DFT results

formula	symmetry	functional	volume [A^3/atom]	experiment
CdS	R3m, no. 160	SevenNet-0+D3(BJ) (machine-learned potential)	25	CdS (F-43m): volume 24.81 Å³/atom (diffraction)